Simulation summary

Experiment gives Ag (P63/mmc) a volume of 17.81 Å³/atom (diffraction). With r2SCAN, we obtain for 2H-silver a volume of 17.3 Å3/atom.

Experiment gives KSnSb (P63mc) a volume of 35.89 Å³/atom (diffraction). With PET-OMAD-S+D3(BJ) (machine-learned potential), we obtain for KSnSb (P63mc) a volume of 33.4 Å3/atom.

As measured, LuRu2Si2 (I4/mmm) has a volume of 16.11 Å³/atom (diffraction). With PBE, we obtain for LuRu2Si2 (I4/mmm, #139) a volume of 16.4 Å3/atom.

In experiments on LaC2 (I4/mmm) at ambient pressure, the volume is 16.95 Å³/atom (diffraction). Calculations on tetragonal LaC2 (I4/mmm) (at 12 GPa) with r2SCAN yield a volume of 15.5 Å3/atom.

In the lab, unstrained KMgH3 (Pm-3m) shows a volume of 13.04 Å³/atom (diffraction). With PBEsol, we obtain for potassium magnesium hydride (Pm-3m, #221) ([111] axis strained uniaxially by -1.5%) a volume of 12.4 Å3/atom.

When TiAl2 (Cmmm) is measured, the volume is 16.09 Å³/atom (diffraction). Calculations on TiAl2 (Fm-3m, #225) with EAM (force field) yield a volume of 21.3 Å3/atom.

With BLYP+D3(BJ), we obtain for Ba2PI (R-3m, #166) a volume of 39.8 Å3/atom.

Experimentally, ZrW2 (Fd-3m) has a volume of 18.36 Å³/atom (diffraction). Calculations on C15 ZrW2 with PBE+rVV10L yield a volume of 18.6 Å3/atom.